DFT results

At the DFT (PBE) level, Hf4Ni3As8 (P-4m2) shows an atomic volume of 17.0 A^3/atom.

At the BLYP level, Co3NiGe4 (R3, no. 146) (-1.6% (0001) biaxial strain) shows an atomic volume of 13.7 A^3/atom.

At the DFT (PBE) level, thortveitite-type In2Si2O7 (+1.5% (100) biaxial strain) shows an atomic volume of 12.6 A^3/atom. When unstrained In2Si2O7 (C2/m) is measured, the volume is 11.89 Å³/atom (300 K, diffraction).

According to RPBE, KYS2 (R-3m) has an atomic volume of 27.3 A^3/atom. In the lab, KYS2 (R-3m) shows a volume of 25.54 Å³/atom (293 K, diffraction).

According to PET-MAD-S 1.6 (machine-learned potential), Ge5Si3 (P3m1) (at 2 GPa) has an atomic volume of 21.2 A^3/atom.

According to DFT (PBEsol), zinc-blende ZnS (F-43m, no. 216) has an atomic volume of 19.2 A^3/atom. When it is measured, the volume is 19.84 Å³/atom (diffraction).

At the DFT (PBE) level, Zr2SnSiO8 (I-4m2, no. 119) (-1% (001) biaxial strain) shows an atomic volume of 12.3 A^3/atom.

At the PET-OMAD-S (machine-learned potential) level, SrCaNCl (R3m, no. 160) (+3.6% (0001) biaxial strain) shows an atomic volume of 21.3 A^3/atom.

At the DFT-LDA level, TaRuCoAl (P4mm) shows an atomic volume of 13.3 A^3/atom.

At the PET-MAD-S 1.6 (machine-learned potential) level, Ta4WVC6 (P3m1) (-1.2% biaxial strain in the (0001) plane) shows an atomic volume of 10.5 A^3/atom.

At the PET-OMat-S+D3(BJ) (machine-learned potential) level, As2Se3 (C2/m, no. 12) (-1% (100) biaxial strain) shows an atomic volume of 22.9 A^3/atom. Experiment gives unstrained As2Se3 (C2/m) a volume of 23.13 Å³/atom (diffraction).

At the PBE+D3(BJ) level, WN (I4/mmm, no. 139) shows an atomic volume of 11.8 A^3/atom. In experiments on WN (P-6m2), the volume is 10.23 Å³/atom (diffraction).

At the DFT (PBE) level, AuBi (P4/mmm, no. 123) shows an atomic volume of 24.2 A^3/atom.

At the DFT (PBEsol) level, Nb5V2C3N4 (Imm2) (-1.2% biaxial strain in the (001) plane) shows an atomic volume of 10.0 A^3/atom.

At the DFT (PBEsol) level, GeSiCSn (P3m1, no. 156) shows an atomic volume of 18.4 A^3/atom.

According to PET-OMAD-S (machine-learned potential), NbAs (I41md) (-2% biaxial strain in the (001) plane) has an atomic volume of 16.9 A^3/atom. As measured, unstrained NbAs (I41md) has a volume of 17.39 Å³/atom (diffraction).

At the SCAN level, TiNbGe4 (F222, no. 22) (under an applied pressure of 5 GPa) shows an atomic volume of 15.4 A^3/atom.

According to WC, BaCuTeF (P4/nmm, no. 129) has an atomic volume of 21.8 A^3/atom.

At the DFT (PBE) level, Pb7S4Se3 (R-3m, no. 166) (R-3m chemical order, 14% hetero-pairs) shows an atomic volume of 28.3 A^3/atom.

At the MACE-MPA-0 (machine-learned potential) level, MnCoB2 (P21/m, no. 11) shows an atomic volume of 7.8 A^3/atom.

According to PBE+D3(BJ), TaWSe4 (P-6m2) (+1.5% uniaxial strain along [11-20]) has an atomic volume of 20.6 A^3/atom.

According to r2SCAN+rVV10, TiHfO4 (F-43m, no. 216) has an atomic volume of 26.9 A^3/atom.

At the MACE-MPA-0 (machine-learned potential) level, Ru4GeSi3 (R3, no. 146) (+1.5% uniaxial strain parallel to [0001]) shows an atomic volume of 13.7 A^3/atom.

According to DFT (PBEsol), Pb3C2Ge (P3m1, no. 156) (+1.5% uniaxial strain parallel to [0001]) has an atomic volume of 22.4 A^3/atom.